Computed values

| Compound | Symmetry | Functional | Mean atomic volume [Å³/atom] | observed |
|---|---|---|---|---|
| γ-ZrH | P42/mmc | r²SCAN | 13.1 | volume 13.01 Å³/atom (diffraction) |
| La2FeCoO6 | R-3 | r²SCAN | 11.5 | - |
| FePt5 | No. 189 | SevenNet-0 (machine-learned potential) | 15.0 | - |
| CaPd2GeSi | No. 107 | r²SCAN | 18.0 | - |
| CaMg2PAs | No. 156 | PBEsol | 22.0 | - |
| CaCdI4 | C2/m | r2SCAN+D3(BJ)+SOC | 38.4 | - |
| ordered NbMoS3.5Se0.5 | No. 8 | rev-vdW-DF2 | 18.9 | - |
| NpSi | Cmcm | PBEsol | 17.2 | NpSi (Pnma): volume 21.18 Å³/atom (diffraction) |
| In3AsSb2 | No. 12 | r²SCAN | 27.5 | - |
| MgHfPt2Sb2 | No. 122 | PET-OMAD-S (machine-learned potential) | 21.0 | - |
| VPd2Cu | No. 65 | PBEsol | 13.3 | - |
| Al4N2PAs | No. 156 | PBEsol | 15.4 | - |
| NiGa2Al | Cmcm | PBEsol | 14.3 | - |
| CuAgZnSnS4 | No. 4 | r²SCAN | 21.4 | - |
| Nb2Ni7 | No. 12 | r2SCAN+rVV10 | 11.8 | - |
| IrCo2Ni2Al5 | P4mm | PET-OMat-S (machine-learned potential) | 12.2 | - |
| SrAg2Te2 | P-3m1 | r2SCAN+rVV10 | 28.8 | - |
| ordered YSc2In0.5Ga0.5C | No. 139 | HSE06 | 19.9 | - |
| Ru6CuRhAl16 | No. 12 | MACE-MPA-0 (machine-learned potential) | 13.8 | - |
| Ga8N2As3PSb2 | C2 | PBEsol | 20.0 | - |
| Sr2ZrTaO6 | Fm-3m | r²SCAN | 13.7 | - |
| AlB2P2As | No. 119 | r²SCAN | 15.1 | - |
| CoRuPt2Ni6Al6 | No. 44 | r²SCAN | 12.2 | - |
| Ga2GeSe | No. 122 | PBEsol | 23.9 | - |